First-principles data

formula; symmetry; theory; result; measured
K2AgIn3Se6; #15; PBE+D3; "lattice constant a 11.663 Å; lattice constant b 11.665 Å; lattice constant c 21.352 Å; cell angle β 98.18 degrees"; -
wolframite-type iron tungstate; -; rVV10; "lattice constant a 4.707 Å; lattice constant b 5.749 Å; lattice constant c 5.008 Å; cell angle β 89.26 degrees"; a = 4.742, b = 5.716, c = 4.971 Å (single crystal, 300 K, single-crystal XRD, on the paper's own axes)
Sr-åkermanite (strontium magnesium disilicate); -; GGA-PBEsol; "lattice constant a 8.004 Å; lattice constant c 5.143 Å"; a = 8.01, c = 5.164 Å (powder X-ray diffraction)
B2 cesium iodide; -; SCAN; lattice constant a 4.589 Å; a = 4.56 Å (CsCl type (B2), 298 K)
Cs2W3O9(TeO3); P63; LDA; "lattice constant a 7.282 Å; lattice constant c 11.936 Å"; a = 7.328, c = 12.408 Å (296 K, diffraction)
chromium(II) fluoride; #14; vdW-DF2; "lattice constant a 3.692 Å; lattice constant b 4.768 Å; lattice constant c 5.607 Å; cell angle β 121.18 degrees"; a = 3.505 Å (diffraction cell quoted from ICSD 31827, on the paper's own axes)
potassium iodide; #225; RPBE; lattice constant a 7.427 Å; a = 7.05 Å (298 K)
Ba6Al4(B6O13)(B6O14)(BO3)2; P-1; RPBE; "lattice constant a 7.184 Å; lattice constant b 14.335 Å; lattice constant c 15.034 Å; cell angle α 87.18 degrees; cell angle β 88.79 degrees; cell angle γ 84.44 degrees"; -
filled skutterudite LaFe4Sb12; -; r2SCAN+rVV10; lattice constant a 9.129 Å; a = 9.139 Å
NaBaP3O9; #19; rVV10; "lattice constant a 5.754 Å; lattice constant b 11.140 Å; lattice constant c 12.334 Å"; a = 5.785, b = 11.055, c = 12.278 Å (diffraction, on the paper's own axes)
dolerophanite (copper oxysulfate); -; BEEF-vdW; "lattice constant a 9.543 Å; lattice constant b 6.499 Å; lattice constant c 7.918 Å; cell angle β 123.56 degrees"; a = 9.355, b = 6.312, c = 7.628 Å (monoclinic dolerophanite, C2/m setting, x-ray diffraction, on the paper's own axes)
La4Cu6MnS10; P-1; LAK; "lattice constant a 6.781 Å; lattice constant b 7.399 Å; lattice constant c 8.978 Å; cell angle α 83.56 degrees; cell angle β 74.46 degrees; cell angle γ 89.76 degrees"; -
magnesium tetraboride; #62; HSEsol; "lattice constant a 5.421 Å; lattice constant b 4.361 Å; lattice constant c 7.404 Å"; a = 5.464, b = 4.428, c = 7.472 Å (diffraction, on the paper's own axes)
Ba2TiO4; P21/c; r2SCAN+rVV10; "lattice constant a 6.100 Å; lattice constant b 7.652 Å; lattice constant c 11.813 Å; cell angle β 117.50 degrees"; -
orthorhombic potassium thioantimonate; -; B3LYP; "lattice constant a 11.054 Å; lattice constant b 11.673 Å; lattice constant c 7.886 Å"; a = 10.731, b = 11.279, c = 7.709 Å (powder, 295 K, synchrotron X-ray diffraction, on the paper's own axes)
alpha-dysprosium(III) sulfide; -; r2SCAN+D3; "lattice constant a 7.252 Å; lattice constant b 3.859 Å; lattice constant c 15.080 Å"; a = 10.624, b = 3.866, c = 10.444 Å (X-ray diffraction, on the paper's own axes)
Mo2S3; P21/m; r2SCAN-L; "lattice constant a 6.148 Å; lattice constant b 3.217 Å; lattice constant c 8.724 Å; cell angle β 102.59 degrees"; -
La3S4; #220; HSE06+D3; lattice constant a 8.568 Å; a = 8.748 Å (Th3P4 type)
FeB-type thorium monosilicide; -; SCAN; "lattice constant a 7.967 Å; lattice constant b 4.105 Å; lattice constant c 5.894 Å"; a = 7.88, b = 4.15, c = 5.89 Å (diffraction, on the paper's own axes)
β-gallium(II) sulfide; #194; r2SCAN-L; "lattice constant a 3.606 Å; lattice constant c 16.305 Å"; a = 3.59, c = 15.49 Å (hexagonal, layered)
Ni2In-type MnPtGa; -; AM05; "lattice constant a 4.284 Å; lattice constant c 5.383 Å"; a = 4.334, c = 5.583 Å (single crystal, 300 K, single-crystal X-ray diffraction)
K4Si23 clathrate; -; r2SCAN0; lattice constant a 10.252 Å; a = 10.3 Å (single crystal)
zinc selenite; #61; LDA; "lattice constant a 6.080 Å; lattice constant b 11.854 Å; lattice constant c 7.018 Å"; a = 6.225, b = 11.976, c = 7.188 Å (diffraction, on the paper's own axes)
chalcopyrite TlCuSe2; -; r²SCAN; "lattice constant a 5.891 Å; lattice constant c 11.845 Å"; a = 5.844, c = 11.65 Å (chalcopyrite, L.T., 298 K)